| Compound | Symmetry | System | Method | Remark | Result | lab value |
|---|---|---|---|---|---|---|
| vacancy-ordered double perovskite Cs2TeBr6 | - | - | BEEF-vdW | - | volume 41.7 Å³ per atom | volume 35.85 Å³/atom (diffraction) |
| monoclinic MnPS3 | C2/m, no. 12 | - | r2SCANh | - | lattice constant a 6.075 Å; lattice constant b 10.525 Å; lattice constant c 7.043 Å; cell angle β 106.45 degrees | a = 6.083, b = 10.534, c = 6.801 Å (powder XRD refinement, on the paper's own axes) |
| spinel Cr2ZnSe4 | - | - | MS2 | - | spin moment of Cr 2.76 μB | ordered moment 3.04 μB (for Cr, 1.5 K, powder neutron diffraction) |
| lacunar spinel Nb4GaS8 | - | - | HSE06+D3 | - | calculated band gap 0.00 eV | band gap 0.13 eV (cubic lacunar spinel, single crystal, 300 K, infrared reflectivity) |
| tetragonal Mn2BaAs2 | I4/mmm, no. 139 | - | B3LYP | in its own antiferromagnetic order | net moment 0.00 μB per atom | - |
| AgGaTe2 | I-42d | - | vdW-DF3-opt2 | without LO-TO splitting | top optical phonon 195 cm⁻¹ | - |
| zircon VGdO4 | - | - | BEEF-vdW | - | energy of formation -3.04 eV per atom | - |
| rock-salt EuSe | Fm-3m, no. 225 | - | optB86b-vdW | - | volume 27.5 Å³ per atom | volume 29.66 Å³/atom (diffraction) |
| Ca3ZrSi2O9 | P21/c | - | RPBE | - | volume 13.9 Å³ per atom | volume 13.05 Å³/atom (diffraction) |
| orthorhombic CuSe3Br | Pmna, no. 53 | - | optB86b-vdW | - | lattice constant a 14.432 Å; lattice constant b 4.486 Å; lattice constant c 7.677 Å | a = 14.363, b = 4.488, c = 7.696 Å (diffraction, on the paper's own axes) |
| D024 Ni3Ti | - | - | revTPSS | - | volume 11.3 Å³ per atom | volume 11.67 Å³/atom (diffraction) |
| demicheleite-(Br) (BiSBr) | - | cell and ions relaxed in r2SCAN+rVV10 | PBE0 | - | calculated band gap 3.33 eV | optical gap 1.96 eV (optical absorption) |
| α-Li3N | - | - | optB88-vdW | - | energy of formation -0.54 eV per atom | formation enthalpy -164.6 kJ/mol (298 K) |
| rock-salt KF | - | - | PET-OMAD, Reuss's bound at 300 K, on a structure that the potential relaxed and DFT didn't | - | bulk modulus 27 GPa | bulk modulus 30.28 GPa (rock salt, 295 K, isothermal, from single-crystal constants, ultrasonic pulse) |
| scheelite-type MoBaO4 | I41/a, no. 88 | - | DFT-LDA | - | volume 15.7 Å³ per atom | volume 16.67 Å³/atom (298 K, diffraction) |
| alpha-SeO2 | - | - | BLYP | - | volume 18.4 Å³ per atom | volume 14.65 Å³/atom (173 K, diffraction) |
| tetragonal AgHf | P4/nmm, no. 129 | - | MS2 | - | volume 18.8 Å³ per atom | - |
| wurtzite MgTe | P63mc | - | vdW-DF-cx | - | energy of formation -0.84 eV per atom | formation enthalpy -209.2 kJ/mol (wurtzite, 298 K) |
| monoclinic SbTeI | C2/m, no. 12 | cell and ions relaxed in r2SCAN+rVV10 | CAM-B3LYP | - | calculated least direct gap 3.95 eV | - |
| alpha-Zn3P2 | - | - | r2SCAN+D3 | - | energy of formation -0.26 eV per atom | formation enthalpy -38 kcal/mol (298 K) |
| ceria (CeO2) | Fm-3m, no. 225 | - | RPBE | - | volume 13.9 Å³ per atom | volume 13.18 Å³/atom (298 K, diffraction) |
| rock-salt TiC | Fm-3m, no. 225 | - | AM05 | - | bulk modulus 269 GPa | bulk modulus 242 GPa (cubic, polycrystal, 293 K) |
| marcasite-type FeSe2 | - | - | OFR2 | - | bulk modulus 134 GPa | bulk modulus 121.6 GPa (marcasite type (ferroselite), single crystal, 298 K, second-order Birch-Murnaghan fit to 46 GPa, X-ray diffraction under pressure) |
| orthorhombic NiLaC2 | Amm2, no. 38 | - | DFT-LDA | - | lattice constant a 3.929 Å; lattice constant b 4.491 Å; lattice constant c 5.972 Å | a = 3.96, b = 4.564, c = 6.203 Å (orthorhombic Amm2, powder XRD, on the paper's own axes) |
| YNi2B2C | I4/mmm | - | DFT-LDA | - | lattice constant a 3.474 Å; lattice constant c 10.211 Å | a = 3.528, c = 10.546 Å (polycrystal, X-ray diffraction) |
| monoclinic Al4BaSe7 | Pc, no. 7 | - | vdW-DF-cx | - | volume 25.9 Å³ per atom | volume 25.32 Å³/atom (93 K, diffraction) |
| trigonal MnBr2 | P-3m1, no. 164 | - | PET-OMATPES (a learned potential that was trained on r2SCAN), at its own relaxed structure and not DFT's | - | energy of formation -1.29 eV per atom | formation enthalpy -91 kcal/mol (298 K) |
| Sn4As3 | R-3m | - | GGA-PBE | - | energy of formation -0.08 eV per atom | - |
| hexagonal Fe2BP3O12 | P63/m, no. 176 | - | vdW-DF3-opt2 | - | volume 11.5 Å³ per atom | volume 11.49 Å³/atom (293 K, diffraction) |
| tetragonal AgLaSb2 | P4/nmm, no. 129 | - | rVV10 | - | energy of formation -0.69 eV per atom | - |
| monoclinic ZrSe3 | P21/m, no. 11 | cell and ions relaxed in r2SCAN+rVV10 | G0W0@PBE | - | calculated least direct gap 1.38 eV | - |
| orthorhombic Sn2ZnNa2S6 | Fdd2, no. 43 | - | optB88-vdW | - | lattice constant a 13.101 Å; lattice constant b 23.681 Å; lattice constant c 7.269 Å | a = 12.951, b = 23.58, c = 7.285 Å (293 K, diffraction, on the paper's own axes) |